Calculations on MoPt2-type VPt2 with PBEsol yield an electronic DOS in a window of about ±0.2 eV centered on the Fermi energy of 0.678 states/eV per atom and a ⟨v_F⟩ of 4.689 10⁵ m/s. Calculations on NaSc2LiO4 (C2/m) with SevenNet-0 (machine-learned potential) yield a G_VRH of 54.71 GPa and a Young's modulus (Voigt–Reuss–Hill average) of 138.5 GPa. Calculations on LiVO2 (R-3m) with PBE yield an electronic DOS in a window of about ±0.2 eV centered on the Fermi energy of 0.572 states/eV per atom and a ⟨v_F⟩ of 2.697 10⁵ m/s. Calculations on HfZr4C2P3 (R-3m) with PBE yield an electronic DOS in a window of about ±0.2 eV centered on the Fermi energy of 0.347 states/eV per atom. Calculations on Sr2AgInO4 (P4/mmm) with SevenNet-0 (machine-learned potential) (remark: without LO-TO splitting) yield a top zone-centre optical mode of 709 cm-1. With PET-MAD-S 1.6 (machine-learned potential), we obtain for Ta2NbWO8 (P2/m) a volume per atom of 11.6 Å3/atom. Calculations on ordered Ta0.5Nb0.5Co2 (F-43m) (-1% uniaxial deformation along [001]) with PBE yield an electronic DOS in a window of about ±0.2 eV centered on the Fermi energy of 1.522 states/eV per atom, a spin polarization near E_F of -10.89 %, a largest local magnetic moment (spin contribution) of 0.245 μ_B, a strain energy E_s of 1.116 meV per atom and a uniaxial tensile stress (negative in compression) of -2.676 GPa. With PET-OMat-S+D3(BJ) (machine-learned potential), we obtain for RbCuTiN2 (P-4m2) ((110)-plane biaxial strain: +1.6%, cell clamped out of plane) a strain energy E_s of 5.070 meV per atom and a mean in-plane normal stress in the tension-positive convention of 2.963 GPa. With LDA, we obtain for Ga2PSb (R-3m) a volume per atom of 19.4 Å3/atom. Calculations on Nb3CN2 (R32) with PBE yield a volume per atom of 11.1 Å3/atom. Calculations on B2 FeCo (Pm-3m) with PET-OMat-S (machine-learned potential) yield a bulk elastic modulus of 179 GPa. Experiment gives it a bulk modulus of 188 GPa (300 K). With PBE, we obtain for sodium lutetium sulfide (R-3m) (shear strain of +3.6% between the [1-100] and [11-20] directions) a mean NN distance of 2.731 Å, a shortest center-to-vertex distance in the S coordination polyhedron of 2.681 Å and a maximum first-shell S–neighbour separation r_max of 2.951 Å. Calculations on LiBSe2 (P3m1) (+3% biaxial strain in the (0001) plane) with LDA yield a min. optical phonon freq. at Γ (imag. as negative) of 28.08 cm-1. Calculations on AlAu (R-3m) with PBE yield a calculated density of 10.66 g/cm3, a mean NN distance of 2.711 Å, a unit-cell parameter a of 3.175 Å, a c-axis lattice parameter of 11.98 Å and an average distance from the Au site to its 12 nearest neighbors of 2.943 Å. When AlAu (monoclinic B31, P21/m) is measured, the density is 10.7 g/cm³. Calculations on InGaAlP3 (P3m1) (shear strain of +2.4% between the [1-100] and [0001] directions) with HSE06@PBE yield a theoretical energy gap of 1.73 eV. Calculations on B2 NiGa with PBE yield a bulk elastic modulus of 152 GPa. Calculations on K5NaSe3 (P-62m) with PET-OMAD-S (machine-learned potential) yield a volume per atom of 35.5 Å3/atom. Calculations on SnCrO3 (P21/m) with r2SCAN yield a magnetization M of 0.60 μ_B/atom. With PBEsol, we obtain for L10 PtFe a volume per atom of 13.7 Å3/atom. In the lab, it shows a volume of 13.70 Å³/atom (diffraction). Calculations on MgSnO2 (P4mm) (at 2 GPa) with HSE06+D3(BJ) yield a theoretical minimum direct band gap of 2.614 eV. With LDA, we obtain for ordered SnS1.25Se0.75 (Cm) ((001) in-plane biaxial strain of -1%) an electron band mass of 0.34 m_0. Calculations on BaPtBi (P-6m2) (at 2 GPa) with r2SCAN yield an electronic DOS in a window of about ±0.2 eV centered on the Fermi energy of 0.621 states/eV per atom and a ⟨v_F⟩ of 4.528 10⁵ m/s. With PBEsol, we obtain for PdAgAl4 (R-3m) (at 7.5 GPa) a volume per atom of 16.6 Å3/atom. With WC, we obtain for NaCl-type tin antimonide (+0.5% uniaxial deformation along [001]) an electronic DOS in a window of about ±0.2 eV centered on the Fermi energy of 0.470 states/eV per atom and a ⟨v_F⟩ of 13.21 10⁵ m/s.